[PET-OMat-S (machine-learned potential)] Pt2Co3Si4 in P3m1: V/N = 14.0 Å³ per atom
[PBEsol+DMFT] Mn6SiGeC2 in I-42m, +3% (001) biaxial strain, out-of-plane dimension fixed: largest paramagnetic-state d-shell local moment at long times = 2.462 μ_B, max. d-shell μ_inst = 2.955 μ_B
[HSE06+D3(BJ)] C4Br4S3 in P-1 (remark: without LO-TO splitting): maximum zone-center phonon frequency (no LO-TO splitting) = 1464 cm⁻¹
[DFT-PBEsol] ScFeC2 in Amm2, +0.8% (001) biaxial strain: lattice constant a = 3.216 Å, cell length b = 4.496 Å, c = 5.739 Å, density = 4.997 g/cc, mean nearest-neighbour distance = 1.776 Å, smallest first-neighbour distance of scandium = 2.432 Å
[GLLB-SC] Na4CdAs2 in R-3m: harmonic mean of the directional hole effective masses = 0.847 m_e
[HSEsol] BaSn6 in Cmcm: density of states within about 0.4 eV of the Fermi energy = 0.268 states/eV per atom
[DFT-HSE06] Sr2NiPtO6 in P-3m1: electron effective mass m* = 1.24 m_e
[DFT-r2SCAN] MgBe2Zn2S5 in R3m, R3m configuration, 10% heteroatomic pairs: energy measured from that of the R3m ordering with an unlike-pair fraction of 20% = -3.565 meV atom⁻¹
[RPA@PBEsol] Co7Al2 in P-3m1, spins ferromagnetic (remark: doubtful: it includes the strain energy of another functional's geometry): formation energy from the elements = -0.14 eV atom⁻¹
[DFT (LDA)] Nb3ReS6Se2 in Imm2 (remark: doubtful: it includes the strain energy of another functional's geometry): formation energy from the elements = -1.09 eV atom⁻¹
[MS-PBEl] BaSrHg2P2 in P-3m1: formation energy from the elements = -0.59 eV atom⁻¹
[DFT-r2SCAN] InAl2C in P63/mmc: formation energy from the elements = -0.06 eV atom⁻¹
[DFT-r2SCAN] Rb2PdO2 in Immm: incompressibility = 60 GPa
[AM05] hcp Co in P63/mmc, up-up-down-down antiferromagnetic order: magnetic moment per atom = 0.00 Bohr magnetons per atom [lab value: Co (P63/mmc): saturation moment per atom 1.715 μB (single crystal, Magnetic balance from -183 degC up)]
[LMBJ] CuAs2O6 in P-1, -2.4% uniaxial deformation along [010], cell otherwise fixed: magnetic moment per atom = 0.11 Bohr magnetons per atom
[HSE06+D3] LiSbO2 in P4/nmm: strong optical absorption onset E_onset at 10 μm⁻¹ = 1.766 eV, reflectance R at λ = 589 nm = 16.76 %, optical constant n at 589 nm = 2.361, k at 589 nm = 0.220, optical constant n at 193 nm = 1.762, k at 193 nm = 1.394